First-principles data

Lu2YF3Br6 (C2/m, monoclinic) | PET-OMAD-S+D3(BJ) (machine-learned potential) | lowest optical phonon at the zone centre (negative if imaginary) 32.87 cm⁻¹
VNbP2 (P-3m1) | PBEsol | resistivity at 300 K 29.9 μΩ cm
BAl3P3Sb (Pmm2, orthorhombic) | SG4 | lowest optical phonon at the zone centre (negative if imaginary) 43.86 cm⁻¹
AlNiCoNb (F-43m, cubic) | PBEsol | calculated band gap 0.00 eV
InSc2N3 (P-3m1, trigonal) | PET-OMat-S (machine-learned potential) | volume 12.0 Å³ per atom
ZnPtZr (P-62m, hexagonal), in the unit cell of ZrPtAl | r2SCAN (remark: doubtful: it relaxed to a cell whose proportions differ from the given one's by over 8%) | lowest optical phonon at the zone centre (negative if imaginary) 78.07 cm⁻¹
RbCs2I3 (P-3m1, trigonal) | mBEEF | calculated smallest direct gap 4.716 eV
MoTa3 (Immm, orthorhombic) | HSE06 | density of states within about 0.2 eV of the Fermi level 0.735 states/eV per atom | mean Fermi velocity 5.340 10⁵ m/s
ordered Ge0.25Si0.75O2 (C2/m, monoclinic) | optB88-vdW | volume 8.4 Å³ per atom
Cu6S2Se (I4/mmm) | r2SCAN (remark: without LO-TO splitting) | top optical phonon 274 cm⁻¹
AlBNP (Pmc21, orthorhombic) | PBEsol | lowest optical phonon at the zone centre (negative if imaginary) 159.0 cm⁻¹ | mean lattice thermal conductivity at 300 K 60.93 W/(m K) | mean lattice thermal conductivity at 300 K with a single isotope of each element 61.61 W/(m K)
MgGeN2 (magnesium germanium nitride) (R3m, rhombohedral), uniaxial strain ε = -0.5% along [0001] | r²SCAN50 | calculated band gap 4.69 eV [experimental value: MgGeN2 (Pna21): band gap 4.28 eV (film, optical transmittance)]